Within SevenNet-l3i5 (machine-learned potential), Ca<sub>3</sub>Cd<sub>2</sub>Se<sub>4</sub>Te [Cm, #8] is found to have a volume of 26.8 Å³/atom. Sr<sub>2</sub>H<sub>4</sub>SeS<sub>3</sub> [Cm, #8] was studied in rVV10, where its volume equals 22.4 Å³/atom. NSe<sub>2</sub>O [P-1, #2] (pressure: 2 GPa) was studied in rVV10, where its volume equals 17.7 Å³/atom. Cu3PdNi4 [R-3m] was studied in EAM (force field), where its volume equals 11.8 Å³/atom. V3Mo2 [R-3m] (at 12 GPa) was studied in PET-OMat-S (machine-learned potential), where its volume equals 13.6 Å³/atom. Within r2SCAN, W2N [P63/mmc] (+1.6% biaxial strain in the (0001) plane) is found to have a volume of 12.4 Å³/atom. Within BEEF-vdW, Mg<sub>3</sub>TiIr<sub>4</sub> [P4/mmm, #123] is found to have a volume of 15.1 Å³/atom. MgY<sub>2</sub>Rh<sub>2</sub> [Immm, #71] (pressure: 3 GPa) was studied in MACE-MPA-0 (machine-learned potential), where its volume equals 20.6 Å³/atom. Sr<sub>2</sub>ZrO<sub>3</sub>F<sub>2</sub> [P4/nmm, #129] was studied in r2SCAN, where its volume equals 15.6 Å³/atom. ScCoC<sub>2</sub> [Amm2, #38] was studied in PET-OMAD-S (machine-learned potential), where its volume equals 10.1 Å³/atom. Within optB88-vdW, 8H-SiC [P63mc] (at 6 GPa) is found to have a volume of 10.2 Å³/atom. Experimentally, SiC (8-layer polytype, P63mc) at ambient pressure has a volume of 10.34 Å³/atom (diffraction). Within PET-OMAD-S (machine-learned potential), LiNbO3-type ZnGeO3 [R3c] (+2% uniaxial strain along [11-20]) is found to have a volume of 9.6 Å³/atom.